First-principles data

DFT-r2SCAN gives TaPt4 in No. 87 a lattice constant a of 6.301 Å, a lattice constant c of 3.924 Å, a density of 20.49 g/cm³, a mean distance to the nearest neighbour of 2.771 Å and a mean distance from Ta to its 12 nearest neighbours of 2.795 Å.
optB88-vdW predicts that Nb2Sn in Fmmm has a volume of 19.7 Å³/atom.
Experiment gives CdS (F-43m) a volume of 24.81 Å³/atom (diffraction). DFT-PBEsol gives zinc-blende CdS in F-43m a volume of 24.7 Å³/atom.
DFT-r2SCAN gives Cu2CdSiSe4 in Pmn21 (+4.5% shear strain between [100] and [001]) (remark: without LO-TO splitting) a highest zone-center phonon of 413 cm-1.